{"compound": "cubic barium difluoride", "space_group": "Fm-3m, #225", "observed": "volume 19.86 Å³/atom (diffraction)", "method": "r²SCAN0", "volume [Å³ per atom]": 20}
{"compound": "AuCrO2", "space_group": "P63/mmc, #194", "method": "DFT-r2SCAN", "remark": "not the ground state", "largest spin moment on one atom [μB]": 2.603}